Simulation summary

tetragonal CaCoSi [#129] by r2SCAN -> largest atomic moment 0.88 μB, magnetisation 0.00 T, size of the spin polarisation at Fermi level 0.0 %, lead of parallel spins over the best other order -24 meV per magnetic atom
trigonal Zr₅AlC₃H [#156] by r2SCAN -> largest atomic moment 0.09 μB, magnetisation 0.05 T, size of the spin polarisation at Fermi level 48 %
tetragonal CsTi₂Bi₂O [#123] by r²SCAN+rVV10 (remark: the magnetic order is undecided) -> largest atomic moment 0.29 μB, magnetisation 0.00 T, size of the spin polarisation at Fermi level 0.0 %, lead of parallel spins over the best other order -1 meV per magnetic atom
SmMn3Sb3 [Cmcm] by r2SCAN (remark: 4f moments left out) -> largest atomic moment 4.22 μB, magnetisation 0.00 T, lead of parallel spins over the best other order -92 meV per magnetic atom
orthorhombic La₂NiO₄ [#71] by r²SCAN+U -> largest atomic moment 1.60 μB, magnetisation 0.00 T, lead of parallel spins over the best other order -122 meV per magnetic atom [expt.: La2NiO4 (phase not stated): ordered moment 1.68 μB (for Ni, neutron diffraction)]
tetragonal Ti₅Re₂Zn [#123] by r2SCAN -> largest atomic moment 0.98 μB, magnetisation 0.00 T, size of the spin polarisation at Fermi level 0.0 %, lead of parallel spins over the best other order -22 meV per magnetic atom
cubic LaEu₃Pd₄ [#229] by r2SCAN -> largest atomic moment 6.79 μB, magnetisation 1.30 T, size of the spin polarisation at Fermi level 54 %, lead of parallel spins over the best other order 7 meV per magnetic atom
hexagonal UAl₃C₃ [#194] by r2SCAN (remark: the magnetic order is undecided) -> largest atomic moment 1.93 μB, magnetisation 0.34 T, size of the spin polarisation at Fermi level 5 %, lead of parallel spins over the best other order 0.0 meV per magnetic atom
Y2Ni2I [P-6m2] by r²SCAN+rVV10 (remark: the magnetic order is undecided) -> largest atomic moment 0.17 μB, magnetisation 0.03 T, size of the spin polarisation at Fermi level 36 %, lead of parallel spins over the best other order 3 meV per magnetic atom
rhombohedral Gd₂H₄S [#166] by r2SCAN -> largest atomic moment 6.83 μB, magnetisation 0.00 T, lead of parallel spins over the best other order -6 meV per magnetic atom
tetragonal Ca₂Mn₄As₃P [#99] by r²SCAN+rVV10 -> largest atomic moment 3.76 μB, magnetisation 0.00 T, lead of parallel spins over the best other order -371 meV per magnetic atom
Lu2HBr2 [R-3m] by r²SCAN+rVV10 -> largest atomic moment 0.08 μB, magnetisation 0.07 T, size of the spin polarisation at Fermi level 90 %, lead of parallel spins over the best other order 42 meV per magnetic atom
monoclinic ZrMoO₂Cl₄ [#12] by r²SCAN+D4 -> largest atomic moment 1.03 μB, magnetisation 0.00 T, size of the spin polarisation at Fermi level 0.0 %, lead of parallel spins over the best other order -5 meV per magnetic atom
orthorhombic ScWO₄ [#65] by r²SCAN+U -> largest atomic moment 0.45 μB, magnetisation 0.00 T, lead of parallel spins over the best other order -2 meV per magnetic atom
cubic TaVRu₂ [#225] by r2SCAN -> largest atomic moment 1.57 μB, magnetisation 0.00 T, size of the spin polarisation at Fermi level 0.0 %, lead of parallel spins over the best other order -121.1 meV per magnetic atom
rhombohedral Sc₃TaC₂ [#166] by r2SCAN (remark: the magnetic order is undecided) -> largest atomic moment 0.49 μB, magnetisation 0.00 T, size of the spin polarisation at Fermi level 0.0 %, lead of parallel spins over the best other order -1 meV per magnetic atom
hexagonal Zr₃V₂Si₃C [#193] by r2SCAN -> largest atomic moment 1.10 μB, magnetisation 0.00 T, size of the spin polarisation at Fermi level 0.0 %, lead of parallel spins over the best other order -18 meV per magnetic atom
YbNiSb half-Heusler by r2SCAN -> largest atomic moment 0.51 μB, size of the spin polarisation at Fermi level 2 %
full-Heusler Ru₂MnSb by r2SCAN -> largest atomic moment 3.85 μB, magnetisation 0.00 T, size of the spin polarisation at Fermi level 0.0 %, lead of parallel spins over the best other order -13 meV per magnetic atom [expt.: ordered moment 4.4 μB (for Mn, neutron diffraction)]
Li3RhB2C2 [R-3m] by r2SCAN (remark: the magnetic order is undecided) -> largest atomic moment 0.37 μB, magnetisation 0.05 T, size of the spin polarisation at Fermi level 30 %, lead of parallel spins over the best other order 0.0 meV per magnetic atom
Ca2Lu5As5 [I4/mmm] by r2SCAN -> largest atomic moment 0.03 μB, magnetisation 0.02 T, size of the spin polarisation at Fermi level 55 %
tetragonal K₂SrCoH₅ [#107] by r2SCAN -> largest atomic moment 0.45 μB, magnetisation 0.00 T, lead of parallel spins over the best other order -15 meV per magnetic atom
rhombohedral CuCrF₆ [#148] by r²SCAN+U -> largest atomic moment 2.18 μB, magnetisation 0.13 T
tetragonal NaNiSe [#129] by r2SCAN -> largest atomic moment 0.90 μB, magnetisation 0.22 T, size of the spin polarisation at Fermi level 100 %, lead of parallel spins over the best other order 6.1 meV per magnetic atom
orthorhombic LiCm₂HO₃ [#71] by r2SCAN -> largest atomic moment 6.38 μB, magnetisation 0.00 T, lead of parallel spins over the best other order -32 meV per magnetic atom
Mg6CoGe2H6 [I4/mmm] by r2SCAN -> largest atomic moment 0.43 μB, magnetisation 0.00 T, size of the spin polarisation at Fermi level 0.0 %, lead of parallel spins over the best other order -14.8 meV per magnetic atom
tetragonal Ce₂BiON [#119] by r2SCAN -> largest atomic moment 0.40 μB, magnetisation 0.00 T, size of the spin polarisation at Fermi level 0.0 %, lead of parallel spins over the best other order -18 meV per magnetic atom
tetragonal ZrTiSb [#139] by r²SCAN+rVV10 (remark: the magnetic order is undecided) -> largest atomic moment 0.12 μB, magnetisation 0.03 T, size of the spin polarisation at Fermi level 13 %, lead of parallel spins over the best other order 1 meV per magnetic atom
tetragonal LiMnAs [#129] by r²SCAN+rVV10 -> largest atomic moment 3.76 μB, magnetisation 0.00 T, lead of parallel spins over the best other order -494 meV per magnetic atom [expt.: ordered moment 3.72 μB (tetragonal, antiferromagnetic, for Mn, 1.6 K, neutron powder diffraction)]
orthorhombic CrSnSe₂ [#63] by r²SCAN+rVV10 -> largest atomic moment 3.29 μB, magnetisation 0.00 T, lead of parallel spins over the best other order -193.5 meV per magnetic atom
orthorhombic Sr₂CuO₃ [#71] by r²SCAN+rVV10 -> largest atomic moment 0.46 μB, magnetisation 0.00 T, lead of parallel spins over the best other order -74 meV per magnetic atom [expt.: ordered moment 0.06 μB (for Cu)]
shandite-type Ni₃Pb₂Se₂ by r2SCAN (remark: the magnetic order is undecided) -> largest atomic moment 0.11 μB, magnetisation 0.03 T, size of the spin polarisation at Fermi level 42 %, lead of parallel spins over the best other order 1 meV per magnetic atom